monoclinic YAlN2 (space group C2) by PBEsol → volume 13.7 Å³/atom
2H-tungsten(IV) selenide (space group P6_3/mmc), +2% biaxial strain in the (0001) plane by LDA → volume 20.2 Å³/atom; vs expt.: unstrained WSe2 (P63/mmc): volume 20.15 Å³/atom (diffraction)
monoclinic Pd2PtCo3O6 (space group C2/m), -0.75% biaxial strain in the (010) plane by PBEsol → volume 10.0 Å³/atom
monoclinic Au10SnBi (space group C2) by MACE-MPA-0 (machine-learned potential) → volume 19.5 Å³/atom
HfZrTi2N4 (space group Pmmm), +1.6% biaxial strain in the (010) plane by PBE → volume 11.2 Å³/atom
YScO3 (space group Pm-3m) by PBE → volume 12.9 Å³/atom
monoclinic In2GaAlO6 (space group Cm), +3% biaxial strain in the (001) plane by PBEsol → volume 12.1 Å³/atom
tetragonal IrCoNiSi6 (space group I4mm), at 12 GPa by TPSS → volume 12.8 Å³/atom
orthorhombic PdAuSn8 (space group C222) by PET-OMat-S (machine-learned potential) → volume 25.7 Å³/atom
tetragonal Co2GaAl (space group P4/mmm), +2% biaxial strain in the (110) plane by LAK → volume 12.1 Å³/atom
orthorhombic TiNbSiGe (space group Pmm2) by PBE → volume 16.1 Å³/atom
hexagonal WPF (space group P-6m2) by vdW-DF → volume 16.3 Å³/atom
4H-carborundum (space group P6_3mc), +0.5% uniaxial strain along [0001] by PET-OMat-S (machine-learned potential) → volume 10.5 Å³/atom; vs expt.: unstrained SiC (R3m): volume 10.33 Å³/atom (diffraction)
cubic WNi2Al (space group Fm-3m) by PBE → volume 12.9 Å³/atom
orthorhombic HAlO2 (space group Pmmn) by PBEsol+D3(BJ) → volume 7.8 Å³/atom; vs expt.: HAlO2 (Pnma): volume 7.38 Å³/atom (diffraction)
triclinic Na2BiSbO4 (space group P1) by PBE → volume 16.2 Å³/atom
hexagonal NbSnS2 (space group P6_3/mmc) by PET-OMAD-S (machine-learned potential) → volume 20.4 Å³/atom; vs expt.: volume 20.78 Å³/atom (diffraction)
TiTaC2 (space group P2/m), -1.5% uniaxial strain along [001] by PBEsol → volume 10.4 Å³/atom
trigonal Ru2NbN3 (space group P-3m1) by PBE → volume 10.1 Å³/atom
orthorhombic SnHfO4 (space group Cmmm) by LDA → volume 11.9 Å³/atom
rhombohedral YAlSe3 (space group R-3c) by PBEsol → volume 22.3 Å³/atom
NiFe (space group Pm-3m) by LAK → volume 12.1 Å³/atom; vs expt.: NiFe (P4/mmm): volume 11.49 Å³/atom (diffraction)
orthorhombic W2MoO9 (space group Cmmm), +1.5% biaxial strain in the (001) plane by PET-OMAD-S (machine-learned potential) → volume 15.4 Å³/atom
trigonal SiGe (space group P3m1) by AM05 → volume 21.5 Å³/atom
tetragonal SrTi2HfO6 (space group P4/mmm) by PBE → volume 11.7 Å³/atom
orthorhombic Y3VO6 (space group Cmc2_1) by PBE+U → volume 13.7 Å³/atom
InGa3N2AsP (space group Cm) by MACE-MPA-0 (machine-learned potential) → volume 17.6 Å³/atom
wurtzite CdTe (space group P63mc) by MS2 → volume 34.6 Å³/atom; vs expt.: CdTe (F-43m): volume 34.01 Å³/atom (diffraction)
orthorhombic AgAuS (space group Cmcm) by PET-OMat-S+D3(BJ) (machine-learned potential) → volume 19.7 Å³/atom
Cs3Bi7Se12 (space group Cm), -1% uniaxial strain along [100] by PET-OMat-S+D3(BJ) (machine-learned potential) → volume 32.7 Å³/atom; vs expt.: unstrained Cs3Bi7Se12 (Cm): volume 33.29 Å³/atom (293 K, diffraction)
IrRh (space group P4/mmm) by r2SCAN → volume 14.0 Å³/atom
cubic TiSi2 (titanium disilicide) (space group Fm-3m) by SevenNet-l3i5 (machine-learned potential) → volume 17.6 Å³/atom; vs expt.: TiSi2 (Fddd): volume 14.14 Å³/atom (diffraction)